DFT results

Crystal, Symmetry, Case, Method, Remark, Result, experiment
PtMoS₄, P3̄m1, -2% uniaxial strain along [0001], PBE+D3(BJ), -, mean transverse normal strain 0.203 %, -
Co₂RuSi₆, I4/mmm, -, RPBE, -, density of states within about 0.2 eV of the Fermi energy 0.425 states/eV per atom, -
VCsAs₂O₈, C2/m, -, PBE+U, -, net magnetization 0.00 Bohr magnetons per atom, -
Pt3PdSi4, Pm, +1.2% biaxial strain in the (100) plane, r2SCAN+rVV10, -, density of states within about 0.2 eV of the Fermi energy 0.222 states/eV per atom, -
MoTiNa₂O₆, R3, +3% biaxial strain in the (0001) plane, rev-vdW-DF2, doubtful, reciprocal of the direction-averaged inverse hole effective mass 2.149 m_e, -
NbMnN, I41md, -, PBEsol, -, cell parameter a 4.136 angstrom; length of lattice vector c 7.963 angstrom; density ρ 7.892 g cm⁻³; ⟨dNN⟩ 1.998 angstrom; minimum first-shell distance around Nb 2.073 angstrom; maximum first-shell bond length around niobium 2.134 angstrom, -
BaFeO3, Pm-3m, +2.25% shear strain between [001] and [110], WC, -, net magnetization 0.70 Bohr magnetons per atom, "unstrained BaFeO3 (cubic perovskite, Pm-3m): saturation moment per atom 0.7 μB (powder, in a saturating field, magnetisation)"
lead monoxide, -, "2D slab, on the lattice of SnO", PBEsol, -, calculated band gap 3.25 eV, -
potassium hexafluorotitanate(IV), P3̄m1, -, r2SCAN, without LO-TO splitting, highest Γ-point phonon frequency 605 1/cm, "highest zone-centre phonon 614 cm⁻¹ (trigonal, powder, Raman and INS)"
Sn₅C₃Ge₂, P3m1, -, PBEsol, -, density ρ 6.395 g cm⁻³; ⟨dNN⟩ 2.352 angstrom; cell parameter a 3.538 angstrom; length of lattice vector c 18.56 angstrom; mean first-shell distance at the Sn site 2.372 angstrom, -
Al₃ScO₆, Cm, -, mBJ, doubtful, CBM effective mass 2.00 m_e, -
Mn₂LaBaO₆, P4/mmm, -, r2SCAN, -, net magnetization 0.70 Bohr magnetons per atom, "saturation moment per atom 0.6 μB (A-site ordered perovskite, tetragonal, in 5 T field, magnetization)"
Co₃Fe₅, C2/m, -1.2% biaxial strain in the (001) plane, PBEsol, -, cell parameter a 4.798 angstrom; unit cell dimension b 7.815 angstrom; length of lattice vector c 4.679 angstrom; density ρ 8.768 g cm⁻³; ⟨dNN⟩ 2.396 angstrom; minimum first-shell distance around Fe 2.399 angstrom, -
soda niter (NaNO₃), -, +1% uniaxial strain along [11-20], PET-MAD-S 1.6 (machine-learned potential), -, atomic volume 12.2 A^3/atom, "unstrained NaNO3 (R-3c): volume 12.48 Å³/atom (293 K, diffraction)"
CoNd₄Mg, F4̄3m, -, PBE, -, atomic volume 28.5 A^3/atom, -
Zr₂GeSiO₈, I4̄, -3.6% uniaxial strain along [001], HSE06@PBE, -, "calculated direct gap Eg,dir 6.216 eV", -
TiSSe, -, 2D slab, PBEsol, -, ⟨dNN⟩ 2.441 angstrom; vertical distance between the top and bottom atoms 2.971 angstrom; cell parameter a 3.410 angstrom; mean distance d_avg of the 6 nearest atoms from the Ti site 2.469 angstrom, -
Cu₂NiIr, P4mm, -, SevenNet-l3i5 (machine-learned potential), -, bulk modulus B 148 GPa, -
GeSi₃, Pmn2₁, +0.75% biaxial strain in the (001) plane, GFN1-xTB (tight binding), without LO-TO splitting, highest Γ-point phonon frequency 434 1/cm, "Si0.75Ge0.25 (diamond-type random alloy, Fd-3m): highest zone-centre phonon 502 cm⁻¹ (film, 300 K, Raman scattering)"
CsCl-type CsI, Pm-3m, at 2 GPa, PBE, "doubtful: the pseudopotential, basis or grid may have caused an error", CBM effective mass 0.27 m_e, "CsI (CsCl type, Pm-3m) at ambient pressure: electron mass 0.96 m_e (polaron mass)"
germanium monotelluride, P6₃/mmc, -, LDA, doubtful, density of states within about 0.4 eV of the Fermi energy 0.195 states/eV per atom, -
Ba2Ca3As2O2, I4/mmm, -, PBE, -, CBM effective mass 0.56 m_e, -
Hf₅C₂N₃, C2/m, -, MACE-MPA-0 (machine-learned potential), -, bulk modulus B 289 GPa, -
SnHfZnMgO₆, R3, -, WC, -, "calculated direct gap Eg,dir 3.204 eV", -